Calculated properties

BePSb3Si2Zn (P1, No. 1)
functional: GW (G0W0@r2SCAN)
computed lowest direct bandgap: 1.331 eV

CuPt-ordered In0.5Al0.5P, P = 3 GPa
functional: evGW0@r2SCAN
computed lowest direct bandgap: 2.832 eV
observed: In0.5Al0.5P (alloy, F-43m): smallest direct gap 2.69 eV (film, 5 K)

ordered Sc0.5In0.5N (Pmm2, No. 25)
functional: HISS
computed lowest direct bandgap: 3.240 eV

sulfur dioxide (Ama2, No. 40)
functional: DFT-PBEsol
computed lowest direct bandgap: 4.682 eV

ordered SnS0.4Se0.4Te0.2 (R3m, No. 160)
functional: LAK
computed lowest direct bandgap: 0.351 eV

Ca4N2Se (Cmcm, No. 63)
functional: DD-r2SCANH
computed lowest direct bandgap: 2.349 eV

tetraarsenic pentasulfide (P21/m, No. 11), P = 4 GPa
functional: PBE0-1/3
computed lowest direct bandgap: 3.651 eV

wurtzite CdTe (P63mc), -0.75% biaxial strain in the (11-20) plane
functional: DFT-HSE06
computed lowest direct bandgap: 1.571 eV
observed: CdTe (P63mc): band gap 1.47 eV (film, UV-Vis absorption)